Simulation summary

ZnSrSi in P6_3/mmc / PBEsol / ρ(300 K): 57.0 μΩ·cm
ZnNiLi in Imm2 / PBEsol / ρ(300 K): 7.2 μΩ·cm
Ru2BaP2 in I4/mmm / PBEsol / ρ(300 K): 19.7 μΩ·cm
In2RhLi in Fm-3m / r2SCAN / ρ(300 K): 8.7 μΩ·cm
Y2B3H in R-3m / r2SCAN / ρ(300 K): 24.1 μΩ·cm
InRh2Sc in Fm-3m / PBEsol / ρ(300 K): 9.0 μΩ·cm
TaScC2 in P4/mmm / PBEsol / ρ(300 K): 21.1 μΩ·cm
ScYSi2H2 in Amm2 / r2SCAN / ρ(300 K): 21.1 μΩ·cm
CaZr3As4 in Pm-3m / r2SCAN / ρ(300 K): 35.4 μΩ·cm
AlGaPtLi in F-43m / r2SCAN / ρ(300 K): 8.2 μΩ·cm
LiMgSi in F-43m / r2SCAN / ρ(300 K): 17.6 μΩ·cm
SnIr3Sc3P2 in P-62m / r2SCAN / ρ(300 K): 33.3 μΩ·cm
Cu2LaLi2Si2 in R-3m / r2SCAN / ρ(300 K): 16.6 μΩ·cm
PdTe in R3m / PBEsol / ρ(300 K): 34.0 μΩ·cm; vs observed: PdTe (NiAs-type hexagonal, P63/mmc): resistivity = 61.7 μΩ cm (single crystal, 300 K, four-probe resistivity)
AlGaRu in P4/mmm / PBEsol / ρ(300 K): 48.7 μΩ·cm
Sr2AgO2I2 in I4/mmm / PBEsol / ρ(300 K): 48.9 μΩ·cm
rock salt HfC / r2SCAN / ρ(300 K): 13.0 μΩ·cm; vs observed: resistivity = 37 μΩ cm (295 K, handbook value)
YAl2Ge2 in P-3m1 / PBEsol / ρ(300 K): 16.4 μΩ·cm
Tc2NbGe in Fm-3m / PBEsol / ρ(300 K): 15.9 μΩ·cm
shandite-type Tl2Pd3S2 / PBEsol / ρ(300 K): 53.5 μΩ·cm
Mo4NbTi in P4/mmm / r2SCAN / ρ(300 K): 6.9 μΩ·cm
HfSi in Cmcm / PBEsol / ρ(300 K): 11.4 μΩ·cm
CdHgPtCs2 in Immm / PBEsol / ρ(300 K): 23.3 μΩ·cm
AuPbSb in P63mc / r2SCAN / ρ(300 K): 62.8 μΩ·cm
MgPdAg in P4mm / PBEsol / ρ(300 K): 4.0 μΩ·cm
NbN in P-62m / r2SCAN / ρ(300 K): 14.2 μΩ·cm; vs observed: NbN (phase not stated): resistivity = 60 μΩ cm (300 K, nitrided powder)
Al5IrNiLa in Imm2 / r2SCAN / ρ(300 K): 17.1 μΩ·cm
AuTcSc2 in Fm-3m / r2SCAN / ρ(300 K): 7.0 μΩ·cm
BaPdBi in P63/mmc / r2SCAN / ρ(300 K): 46.7 μΩ·cm
InPd5Se in P4/mmm / r2SCAN / ρ(300 K): 32.5 μΩ·cm
1T-CoTe2 / r2SCAN / ρ(300 K): 26.6 μΩ·cm
Hf2PTe in P63/mmc / r2SCAN / ρ(300 K): 29.0 μΩ·cm